When CuSiO3 [P21/m] is calculated with DFT-HSE06 (remark: not the ground state; doubtful), the calculated widest DOS gap near the Fermi level E_F is 3.850 eV. When CuSiO3 (dehydrated dioptase, R-3) is measured, the band gap is 3.52 eV (powder, 300 K, UV-VIS reflectance). We ran DFT-HSE06 on ordered Cd2Sn0.5Ge0.5O4 [C2/m] and found that its calculated widest DOS gap near the Fermi level E_F is 1.825 eV and its calculated highest occupied to lowest unoccupied eigenvalue gap is 1.825 eV. We ran B3PW91 on Sc5In2GaN8 [Cm] and found that its calculated widest DOS gap near the Fermi level E_F is 2.704 eV and its calculated highest occupied to lowest unoccupied eigenvalue gap is 2.704 eV. We ran DFT-HSE06 on Ni substituting for Ag in AgNCO [P21/m] (1 in 8) and found that its calculated widest DOS gap near the Fermi level E_F is 2.662 eV, its calculated highest occupied to lowest unoccupied eigenvalue gap is 2.662 eV, its net spin magnetisation per cell is 1 μ_B and its highest spin magnetic moment among all atomic sites is 0.944 μ_B. When Pb2SeO4F2 [C2/c] is calculated with r2SCAN-L, the calculated widest DOS gap near the Fermi level E_F is 3.639 eV and the calculated highest occupied to lowest unoccupied eigenvalue gap is 3.639 eV. When Ga3In2P3S3 [Pm] is calculated with DFT-PBEsol, the calculated widest DOS gap near the Fermi level E_F is 1.057 eV and the calculated highest occupied to lowest unoccupied eigenvalue gap is 1.057 eV. When ZnMg5O6 [R32] is calculated with DFT (LDA), the calculated widest DOS gap near the Fermi level E_F is 2.727 eV and the calculated highest occupied to lowest unoccupied eigenvalue gap is 2.727 eV. When Zn_Mg in Bi3Mg4Cs [P4/mmm] (1 in 16) is calculated with DFT-HSE06, the calculated widest DOS gap near the Fermi level E_F is 1.146 eV and the calculated highest occupied to lowest unoccupied eigenvalue gap is 1.146 eV.